Experimentally, undoped ZnTe (F-43m) has a band gap of 2.26 eV. Iodine incorporated on the tellurium sublattice (I(Te)) in cubic zinc telluride (on 1 of 16 sublattice sites) was studied in DFT-LDA, where its theoretical widest gap near the Fermi level equals 0.789 eV and its theoretical gap between filled and empty levels equals 0.000 eV.
Zinc incorporated on the gallium sublattice (Zn(Ga)) in wurtzite gallium monoarsenide in P63mc (on 1 of 24 sublattice sites) was studied in PET-MAD-S 1.6 (machine-learned potential), where its substitution energy equals 0.40 eV.
Within GGA-PBE, the Ag2CuIn(11-20) surface in P3m1 (4.5 Å thin film) is found to have a work function of 4.42 eV.
A (11-20)-oriented surface of titanium monosulphide (TiS) in P-6m2 (8.2 Å thin film) was studied in GGA-PBE, where its surface energy equals 1.63 J/m².
Within r²SCAN, the LaTh3Zn2(110) surface in Fmm2 (4.8 Å thin film) is found to have a work function of 3.10 eV.
Within SevenNet-l3i5+D3(BJ) (machine-learned potential), Cu2InO4Sc in P-3m1 is found to have a shear modulus (Hill average) of 37.35 GPa, a Young's modulus (Hill average) of 102.6 GPa, an elastic constant C11 of 173.6 GPa, an elastic constant C12 of 78.72 GPa, an elastic constant C13 of 106.9 GPa and an elastic constant C33 of 372.9 GPa.
the ordered Sn0.5Ge0.25Si0.25(11-20) surface in R3m (hydrogen-terminated film, 4.2 Å thick) was studied in PBE+D3(BJ), where its ionization potential equals 4.86 eV.
the ordered In0.75Ga0.25N(11-20) surface in R3m (3.4 Å thin film) was studied in HSE, where its electron affinity equals 3.87 eV.
the CMoW(11-20) surface in P3m1 (6.1 Å thin film) was studied in GGA-PBEsol, where its surface energy equals 3.52 J/m².
A sheet of InGaSe2 in R3m (1 layer) was studied in MS2 (remark: doubtful), where its ionization potential equals 6.26 eV.
Within r²SCAN, fluorine incorporated on the oxygen sublattice (F(O)) (next to 2 Ta and 1 Y) in O8ScTa2Y in P2 (12.5% F doping) is found to have a net spin moment of the cell of 1 μB and a largest spin moment on one atom of 0.132 μB.
Within GGA-PBEsol, 3R-MoS2 in R3m is found to have a theoretical smallest direct gap of 1.797 eV.
Within GGA-PBE, a neutral La vacancy in LaCr2BO6 in R32 (40-atom cell, from the pure elements) is found to have a defect formation energy of 5.41 eV.
When InSe (R3m) is measured, the band gap is 1.39 eV (nanostructure, 7 layers, 300 K, Photoluminescence). Within r2SCAN+D3(BJ), a sheet of γ-InSe in R3m (2 layers) is found to have a theoretical band gap of 1.42 eV.
Within r²SCAN, HfNi2O6Ti in R3 is found to have a net moment of 0.40 μB per atom.
A two-dimensional structure of α-anhydrous magnesium chloride (layer count 2) was studied in DFT-LDA, where its electron affinity equals 2.68 eV.